According to r2SCAN+D3(BJ), AlBiSe (P21/m, No. 11) (-1.2% uniaxial strain along [010]) has a calculated band gap E_g of 0.54 eV.
According to GFN1-xTB (tight binding), ordered AlP0.25As0.75 (Amm2, No. 38) has a wavenumber of the lowest-lying optical phonon at the Brillouin zone centre (negative if imaginary) of 47.90 1/cm.
According to r2SCAN+D3(BJ), LiZnCl3 (Cmc21, No. 36) has a calculated band gap E_g of 5.02 eV.
According to PBEsol, CaZrSn2O7 (C2) (on the lattice of CaZrTi2O7) (remark: without LO-TO splitting) has a highest Γ-point phonon frequency of 865 1/cm.
At the LAK level, BaSrCuO2Se (I4/mmm, No. 139) shows a density of states within about 0.4 eV of the Fermi energy of 0.298 states/eV per atom.
According to WC, germanium diselenide (P3121, No. 152) has a volume of 27.2 Å³/atom.
At the evGW0@r2SCAN level, AlSb (F-43m) (+1.5% shear strain between [110] and [001]) shows a calculated band gap E_g of 1.91 eV. In experiments on unstrained AlSb (sphalerite, F-43m), the band gap is 1.58 eV (300 K, indirect).
According to PBEsol, Na2InYI6 (R3, No. 146) (on the lattice of Na2InBiI6) has a wavenumber of the lowest-lying optical phonon at the Brillouin zone centre (negative if imaginary) of 29.15 1/cm.
At the r2SCAN level, 2H-silicon carbide (P63mc, No. 186) (+4.5% shear strain between [11-20] and [1-100]) shows a nearest-neighbor distance averaged over all atoms of 1.868 Å, a minimum first-shell distance around Si of 1.868 Å and a longest Si bond length in the first coordination shell of 1.899 Å.
According to PBEsol, Y3ScO (Pm-3m) (remark: without LO-TO splitting) has a highest Γ-point phonon frequency of 329 1/cm.
According to SevenNet-l3i5 (machine-learned potential), MgCo2P2 (I4/mmm, No. 139) has a Voigt–Reuss–Hill shear modulus of 47.53 GPa, a VRH-averaged elastic modulus E of 129.3 GPa, an elastic stiffness c11 of 217.6 GPa, an elastic stiffness c12 of 102.3 GPa, an elastic stiffness c13 of 118.5 GPa and an elastic stiffness c33 of 290.4 GPa.
At the GW (G0W0@PBE) level, MgPtSn (F-43m, No. 216) shows a calculated band gap E_g of 0.00 eV.
At the HSE06 level, indium monosulfide (Cmcm, No. 63) shows a volume of 22.4 Å³/atom. In experiments on InS (Pnnm), the volume is 23.29 Å³/atom (diffraction).
At the AM05 level, Nb2GaC (R-3m) shows a density of states within about 0.2 eV of the Fermi energy of 0.448 states/eV per atom and a mean carrier speed at the Fermi energy of 4.803 10⁵ m/s.
According to PET-MAD-S 1.6 (machine-learned potential), Ag2Bi2SeSF4 (Amm2, No. 38) has a maximum phonon frequency at Γ (simulation cell) of 383.6 1/cm.
According to HSE06, BaSr2Sb2 (P-3m1) has a mass per unit volume of 4.315 g cm⁻³.
At the SevenNet-0 (machine-learned potential) level, Pb2Cd2SeTe3 (Pm, No. 6) shows a K_0 of 25 GPa.
According to PBEsol, MgGaAlSeSTe2 (P1, No. 1) (+0.5% biaxial strain in the (010) plane) has a static k value of 10.1.
According to PBE0+SOC, NaIn2I3 (Immm) has a calculated smallest direct gap of 2.998 eV.
At the rVV10 level, Tl4Cu3AgS4 (I-42m, No. 121) shows a formation enthalpy of -0.27 eV/atom.
According to PBEsol, LiAgGa2Te4 (I-4, No. 82) (+3.6% uniaxial strain along [110], other dimensions held) has a strain energy of 6.878 meV per atom and a uniaxial tensile stress (negative in compression) of 2.020 GPa.
According to HSE06, stannite Cu2CdGeTe4 (-0.8% uniaxial strain along [001]) has a calculated smallest direct gap of 0.743 eV, a strain energy of 0.217 meV per atom and a uniaxial tensile stress (negative in compression) of -0.300 GPa.
According to PET-MAD-S 1.6 (machine-learned potential), Cs2ZnF4 (I4/mmm, No. 139) has a volume of 18.8 Å³/atom.
According to HSE06, YZrB4 (P6/mmm, No. 191) (1 + 1 superlattice) has a formation enthalpy of -0.88 eV/atom.
According to HSE06, Cs3K2LiSb2 (R-3m, No. 166) has a calculated band gap E_g of 1.56 eV.
According to LDA, magnesium cyanamide (P63/mmc, No. 194) has a volume of 10.4 Å³/atom.
According to r2SCAN, Al6PAs5 (P-4m2, No. 115) (at 1 GPa) has a cell parameter a of 3.974 Å, a length of lattice vector c of 16.85 Å, a mass per unit volume of 3.542 g cm⁻³, a nearest-neighbor distance averaged over all atoms of 2.428 Å, a minimum first-shell distance around As of 2.441 Å and a longest As bond length in the first coordination shell of 2.443 Å.
According to vdW-DF-cx, bismuth ferrite (R-3c, No. 167) has a density of states within about 0.2 eV of the Fermi energy of 0.606 states/eV per atom, a spin polarisation near the Fermi level of -68.30 % and a highest spin moment of any atom of 2.716 μ_B. Measurements on BiFeO3 (R3c) find an ordered moment of 3.9 μB (for Fe, give or take 0.2, including the spin that spreads onto neighbouring oxygen, at 5 K, by inelastic neutron scattering, on a single crystal).
At the rVV10 level, TiSnS4 (P3m1, No. 156) (-3% biaxial strain in the (0001) plane, other dimensions held) shows a wavenumber of the lowest-lying optical phonon at the Brillouin zone centre (negative if imaginary) of 27.22 1/cm.
At the AM05 level, Ba2YO4 (I4/mmm, No. 139) shows a formation enthalpy of -2.87 eV/atom.
At the CHGNet 0.3.0 (machine-learned potential) level, 2H-silver aluminate (+0.75% biaxial strain in the (11-20) plane) shows a strain energy of 1.014 meV per atom and a mean in-plane normal stress in the tension-positive convention of 1.922 GPa.
According to BLYP, Na2In3BrCl4 (C2/m) has a volume of 31.7 Å³/atom.